{"compound": "rhombohedral Y3AlAs4", "space_group": "R3m", "method": "WC", "mean electron effective mass [m_e]": 0.15}
{"compound": "theta-Al2O3", "space_group": "C2/m", "experiment": "a = 11.86, c = 5.63 Å (powder, X-ray diffraction, on the paper's own axes), density 3.56 g/cm³ (θ, 293 K)", "method": "r2SCAN", "lattice constant a [Å]": 11.81, "lattice constant b [Å]": 2.910, "lattice constant c [Å]": 5.620, "density [g/cm³]": 3.616, "mean distance to the nearest neighbour [Å]": 1.786, "β of the conventional cell [°]": 104.1}
{"compound": "hexagonal Zr6PtAl2", "space_group": "P-62m", "method": "HSE06", "bulk modulus [GPa]": 117}
{"compound": "cubic Hf3Si", "space_group": "Pm-3m", "method": "RPA@r²SCAN", "formation energy [eV/atom]": -0.25}
{"compound": "monoclinic TiPtSSe3", "space_group": "Pm", "system": "biaxial ε_∥ = +1.5%, (100) plane", "method": "rVV10", "lowest optical phonon at the zone centre (negative if imaginary) [cm⁻¹]": 81.31}
{"compound": "trigonal CaBi2O6", "space_group": "P-31m", "system": "biaxial ε_∥ = -0.5%, (0001) plane", "method": "DSH", "theoretical smallest direct gap [eV]": 4.390}
{"compound": "monoclinic Na3ScP2O8", "space_group": "C2/m", "method": "PBEsol", "bulk modulus [GPa]": 74}
{"compound": "zinc-blende SiGe", "space_group": "F-43m", "system": "+2.25% uniaxial strain along [110]", "method": "HSE06", "density [g/cm³]": 3.858, "mean distance to the nearest neighbour [Å]": 2.405, "shortest distance from Ge to its first shell of neighbours [Å]": 2.405, "longest distance from Ge to its first shell of neighbours [Å]": 2.425, "mean transverse strain [%]": -0.427}
{"compound": "Cs5H3F2", "space_group": "C2/m", "method": "r2SCAN", "density [g/cm³]": 3.930, "mean distance to the nearest neighbour [Å]": 3.060, "lattice constant a [Å]": 14.52, "lattice constant b [Å]": 4.380, "lattice constant c [Å]": 10.78, "β of the conventional cell [°]": 119.6}
{"compound": "monoclinic Fe5Ru", "space_group": "C2/m", "method": "optB86b-vdW", "remark": "doubtful: it includes the strain energy of another functional's geometry", "formation energy [eV/atom]": 0.07}
{"compound": "tetragonal ordered Mg0.6Hg0.4Se", "space_group": "I-4m2", "method": "HLE17", "hole mass (harmonic mean over directions) [m_e]": 0.547}
{"compound": "LiNbO3-type ZnTiO3", "space_group": "R3c", "system": "+1.5% biaxial strain in the (0001) plane", "method": "r2SCAN", "lowest optical phonon at the zone centre (negative if imaginary) [cm⁻¹]": 120.7, "mean electronic relative permittivity": 5.545, "long-wavelength refractive index (mean over directions)": 2.355, "birefringence (extraordinary less ordinary index)": -0.180}
{"compound": "Ba2Zn2BiSbF2", "space_group": "P4mm", "method": "PBEsol", "remark": "doubtful: the cell is unstable against strain in DFT", "elastic constant C11 [GPa]": 84.28, "elastic constant C12 [GPa]": 33.36, "elastic constant C13 [GPa]": 33.34, "elastic constant C33 [GPa]": 48.28, "elastic constant C44 [GPa]": -19.32}
{"compound": "monoclinic SrTiP2O8", "space_group": "C2/m", "experiment": "SrTiP2O8 (phase not stated): optical gap 3.6 eV (UV absorption edge, UV-Vis absorption)", "method": "r2SCAN", "theoretical band gap [eV]": 3.04}
{"compound": "trigonal In2GaN3", "space_group": "P-3m1", "system": "under 5 GPa pressure", "method": "TASK", "theoretical smallest direct gap [eV]": 1.729}
{"compound": "cubic TiMnRhSi", "space_group": "F-43m", "method": "LDA", "theoretical smallest direct gap [eV]": 0.409}